First-principles data

Task: estimate the DFT-PBEsol result for WCoAl2 (P4/mmm).
Answer: lowest optical phonon at the zone centre (negative if imaginary) 118.3 cm⁻¹

Q: What does revTPSS give for GaSc3O6 (R3) (+3% biaxial strain in the (11-20) plane)?
A: The hole mass (harmonic mean over directions) is 1.234 m_e.

Task: estimate the DFT-PBE result for AlGaTi2 (Pmmm).
Answer: bulk modulus 117 GPa

Task: estimate the PBE+U result for Al6NiSr2O12 (R-3).
Answer: lattice constant a 7.930 Å and lattice constant c 15.41 Å

Q: What does PET-OMat-S (machine-learned potential) give for 2H-SiGe?
A: The shear modulus (Hill average) is 51.93 GPa, the Young's modulus (Hill average) is 125.4 GPa and the energy relative to the Cm structure is 14.25 meV/atom.

Task: estimate the DFT-PBEsol result for Ga2CrMn (Fm-3m).
Answer: density of states within about 0.2 eV of the Fermi level 0.643 states/eV per atom, mean Fermi velocity 3.473 10⁵ m/s, spin polarisation near the Fermi level -54.94 % and largest spin moment on one atom 2.094 μB

Task: estimate the AM05 result for NbTaLi2O6 (R3) (remark: doubtful: it includes the strain energy of another functional's geometry).
Answer: formation energy -2.60 eV per atom

Q: What does r2SCAN+D3(BJ) give for InTe (Fm-3m) (remark: doubtful)?
A: The energy relative to the P63/mmc structure is 49.47 meV/atom.

Q: What does hybrid DFT (HSE06) give for a 2D form of Bi3SbTe6 (-1.2% biaxial strain in its plane)?
A: The calculated smallest direct gap is 1.565 eV.

Q: What does HSE06@PBE give for Be3CS (P3m1)?
A: The calculated smallest direct gap is 2.882 eV.

Q: What does DFT-PBE give for Nb6TaC7 (R-3m) (+2% uniaxial strain along [11-20])?
A: The volume is 11.4 Å³ per atom.

Task: estimate the MACE-MPA-0 (machine-learned potential) result for ZrRuSr2O6 (P4/mmm).
Answer: volume 13.8 Å³ per atom

Task: estimate the DFT-PBE result for Pd2BaP2 (P4/mmm) (at 2 GPa).
Answer: lattice constant a 4.268 Å, lattice constant c 5.601 Å, density 6.707 g/cm³, mean distance to the nearest neighbour 2.630 Å, shortest distance from P to its first shell of neighbours 2.417 Å and longest distance from P to its first shell of neighbours 2.453 Å
In the lab, Pd2BaP2 (CeMg2Si2 type, P4/mmm) at ambient pressure shows a = 4.256, c = 5.647 Å (powder).

Task: estimate the PBE0 result for spinel CdY2S4 (Fd-3m).
Answer: calculated band gap 2.84 eV

Q: What does EAM (force field) give for D022 Al3Ti (I4/mmm) (-0.8% uniaxial strain along [110]) (remark: doubtful: it relaxed to a cell whose proportions differ from the given one's by over 8%; without LO-TO splitting)?
A: The highest zone-center phonon is 288 cm⁻¹.

Task: estimate the r2SCAN+rVV10 result for a sheet of CdNiCl4.
Answer: largest spin moment on one atom 1.614 μB

Q: What does WC give for SrBa2SO6 (Fm-3m)?
A: The calculated smallest direct gap is 3.655 eV.

Q: What does SCAN give for GaInN2 (P3m1)?
A: The calculated band gap is 0.60 eV.
When In0.5Ga0.5N (alloy, wurtzite, P63mc) is measured, the band gap is 1.75 eV (film, 295 K, optical absorption).

Q: What does MACE-MPA-0 (machine-learned potential) give for Pb2ZnCuO6 (R3)?
A: The shear modulus (Hill average) is 32.33 GPa, the Young's modulus (Hill average) is 89.20 GPa, the elastic constant C11 is 211.7 GPa, the elastic constant C12 is 133.3 GPa, the elastic constant C13 is 83.43 GPa and the elastic constant C33 is 138.7 GPa.

Q: What does DFT (LDA) give for Ga4TeSeS2 (P3m1)?
A: The electron effective mass is 0.11 electron masses.

Task: estimate the MACE-MPA-0 (machine-learned potential) result for In4Cu (Ccce).
Answer: lowest optical phonon at the zone centre (negative if imaginary) 31.28 cm⁻¹

Q: What does MACE-MPA-0 (machine-learned potential) give for MnTaP2 (P-3m1)?
A: The elastic constant C44 is 159.2 GPa, the Poisson's ratio (Hill average) is 0.273, the longitudinal speed of sound in a polycrystal is 5.531 km/s, the transverse speed of sound in a polycrystal is 3.093 km/s and the elastic Debye temperature is 425.1 K.

Q: What does MACE-MPA-0 (machine-learned potential) give for Ca2BiTaO6 (I4/m) (at 10 GPa)?
A: The volume is 13.6 Å³ per atom.

Q: What does GLLB-SC give for SrSnSe2 (R-3m)?
A: The calculated band gap is 2.06 eV.

Q: What does DFT-PBE give for PtSr2TeO6 (I4/m)?
A: The volume is 13.9 Å³ per atom.

Q: What does MACE-MPA-0 (machine-learned potential) give for Ti2GeO6 (C2)?
A: The bulk modulus is 19 GPa.

Q: What does DFT (LDA) give for WSSe (P3m1) (remark: doubtful: it includes the strain energy of another functional's geometry)?
A: The formation energy is -0.81 eV per atom.

Task: estimate the DFT-PBEsol result for alpha-B (-2.4% biaxial strain in the (10-10) plane, other dimensions held).
Answer: hole mass (harmonic mean over directions) 0.267 m_e, energy relative to the unstrained cell 16.33 meV/atom and mean in-plane stress, positive in tension -15.87 GPa
When unstrained B (β-rhombohedral, R-3m) is measured, the hole mass is 1.8 m_e.

Q: What does DFT-PBE give for MnFeNi2 (Pmmm) (-3.6% uniaxial strain along [001])?
A: The longest distance from Ni to its first shell of neighbours is 2.603 Å and the mean transverse strain is 0.976 %.

Q: What does DFT-PBE give for spinel Sc2ZnO4 (remark: doubtful: it includes the strain energy of another functional's geometry)?
A: The formation energy is -2.89 eV per atom.

Q: What does PET-OMat-S (machine-learned potential) give for Ni4Pt3RuSi8 (Pm)?
A: The formation energy is -0.55 eV per atom.

Task: estimate the DFT-PBE result for AsTe (Fm-3m) (+1% biaxial strain in the (001) plane, other dimensions held).
Answer: density of states within about 0.2 eV of the Fermi level 0.534 states/eV per atom and mean Fermi velocity 14.82 10⁵ m/s